Calculations on O3SiZn (Cm, monoclinic) with DFT-LDA (remark: doubtful: it includes the strain energy of another functional's geometry) yield an E_form of -2.34 eV atom⁻¹. Experiment gives O3SiZn (phase not stated) a formation enthalpy of -294.6 kcal/mol (298 K).
With DFT (PBEsol), we obtain for L12 Fe3Ni a DOS near EF (about ±0.2 eV) of 1.416 states/eV per atom, an average Fermi velocity of 2.594 10⁵ m/s, a spin polarization near the Fermi level of 16.18 %, a Voigt–Reuss–Hill shear modulus of 99.07 GPa, a modulus of elasticity (Hill average) of 251.4 GPa and an elastic stiffness c11 of 249.8 GPa.
Calculations on ordered In0.375Al0.625N (Pm, monoclinic) (lattice parameters set to Ga3Al5N8 values) with DFT (PBEsol) yield an εs of 9.0.
With r2SCAN meta-GGA, we obtain for HfO8Ti2Zr (P2, monoclinic) a computed electronic band gap of 3.22 eV.
Calculations on GaInO3 (R32, rhombohedral) with r2SCAN meta-GGA yield an E_form of -1.90 eV atom⁻¹.
Calculations on CGe2Si (P-6m2, hexagonal) with HSEsol yield a computed electronic band gap of 0.00 eV.
Calculations on hexagonal NiS ((0001) in-plane biaxial strain of -1%) with DFT-LDA (remark: doubtful) yield an average in-plane normal stress (+ tensile, − compressive) of -2.766 GPa.
With DFT (PBE), we obtain for Au2CuSn3 (C2/m, monoclinic) a lattice parameter a of 13.25 Å, a b lattice parameter of 4.357 Å, a unit cell dimension c of 9.277 Å, a ρ of 10.10 g/cc, a ⟨dNN⟩ of 2.739 Å and a conventional unit cell angle β of 91.40 °.
Calculations on Ca4ZnO5 (I4/m) with MACE-MPA-0 (machine-learned potential) yield a Voigt–Reuss–Hill shear modulus of 62.85 GPa, a modulus of elasticity (Hill average) of 158.1 GPa, an elastic stiffness c11 of 188.8 GPa, an elastic stiffness c12 of 80.74 GPa, an elastic stiffness c13 of 63.42 GPa and an elastic stiffness c33 of 188.8 GPa.
Calculations on hexagonal LiO ((0001) in-plane biaxial strain of -0.75%) with DFT-LDA yield an average electron effective mass of 0.92 m_0.
With PW91+SOC, we obtain for FeRu (P4/mmm) (+1% uniaxial strain along [100], other dimensions held) (remark: doubtful) a DOS near EF (about ±0.2 eV) of 1.353 states/eV per atom and an average Fermi velocity of 4.395 10⁵ m/s.
Calculations on tetragonal BaO2 with MACE-MPA-0+D3(BJ) (machine-learned potential) yield a V/N of 17.1 Å^3/atom. Experimentally, it has a volume of 16.52 Å³/atom (diffraction).
Calculations on anti-NiAs-type NNb (ε_[0001] = +1%, uniaxial) with DFT (PBE) yield a V/N of 10.9 Å^3/atom. Measurements on unstrained NNb (P63/mmc) find a volume of 10.55 Å³/atom (diffraction).
Calculations on Sr4Co6SO16 (Fmm2) with r2SCAN meta-GGA yield a computed lowest unoccupied minus highest occupied band energy on the Brillouin-zone sampling grid (can exceed the band gap, 0 if smaller than 0.1 eV) of 0.49 eV.
With HSE06@PBE, we obtain for ordered MoS0.25Se1.75 (Pm, monoclinic) a computed min. direct gap of 1.439 eV.
Calculations on Mn2Nb2ScTa (Imm2, orthorhombic) (P = 15 GPa) with revPBE yield a V/N of 15.5 Å^3/atom.
Calculations on HgPbTe3Zn (Imm2, orthorhombic) with r2SCAN meta-GGA yield an E_form of -0.29 eV atom⁻¹.
With DFT (PBE), we obtain for CNRuTi (R3m, rhombohedral) a V/N of 10.2 Å^3/atom.
Calculations on KTeSeO6 (Imma) with DFT (PBE) yield an E_form of -0.93 eV atom⁻¹.
With DFT (PBE), we obtain for 2H-SiC (P63mc) (+1.6% biaxial strain in the (10-10) plane, other dimensions held) an average electron effective mass of 0.37 m_0. Experimentally, unstrained SiC (phase not stated) has an electron mass of 0.6 m_e.
With PBE+D3(BJ), we obtain for B1 AgCl ((111) in-plane biaxial strain of +1.6%) a frequency of the lowest Γ-point optical mode (negative values denote imaginary frequencies) of 106.6 cm-1.
With r2SCAN meta-GGA, we obtain for AlCu (P-6m2, hexagonal) a V/N of 13.3 Å^3/atom. Experimentally, AlCu (C2/m) has a volume of 14.03 Å³/atom (diffraction).
Calculations on Co2Mn3Ni7 (P2/m, monoclinic) with DFT (PBEsol) yield a minimum distance from Mn to its nearest neighbors of 2.439 Å and a maximum distance from Mn to its first-shell neighbors of 2.496 Å.
With DFT (PBE), we obtain for ordered PtGe0.5Si0.5 (Pmc21, orthorhombic) ((001) in-plane biaxial strain of +0.75%) a DOS near EF (about ±0.2 eV) of 0.255 states/eV per atom, an elastic strain energy of 1.122 meV atom⁻¹ and an average in-plane normal stress (+ tensile, − compressive) of 1.683 GPa.